Calculated properties

Compound & Symmetry & Case & Theory & Remark & Theoretical bandgap [eV] & measured \\
\hline
orthorhombic bismuth orthoniobate & - & - & r²SCAN & - & 3.5 & band gap = 3.08 eV (powder, diffuse reflectance) \\
tin hafnium oxide (SnHfO4) & Cmmm & on the lattice of SnGeO4 & HSE & - & 4.8 & - \\
tantalum niobium tungsten carbide (TaNb2WC4) & Pmm2 & - & r²SCAN & - & 0.0 & - \\
Hg3ZnS2Se2 & I4/mmm & on the lattice of Cd3ZnS2Se2 & DFT-LDA & - & 0.0 & - \\
tantalum niobium vanadium nitride (TaNbVN3) & P3m1 & -1% uniaxial strain along [1-100] & DFT-LDA & - & 0.0 & - \\
ordered ZnS0.2Te0.8 & R3m & - & DFT-LDA & - & 0.5 & - \\
ZnVAsO6 & Cm & - & PBE0 & - & 4.5 & - \\
PtFe intermetallic & R-3m & -3% biaxial strain in the (0001) plane & r²SCAN & not the ground state & 0.0 & unstrained PtFe (P4/mmm): band gap = 0 eV (metallic, no gap) \\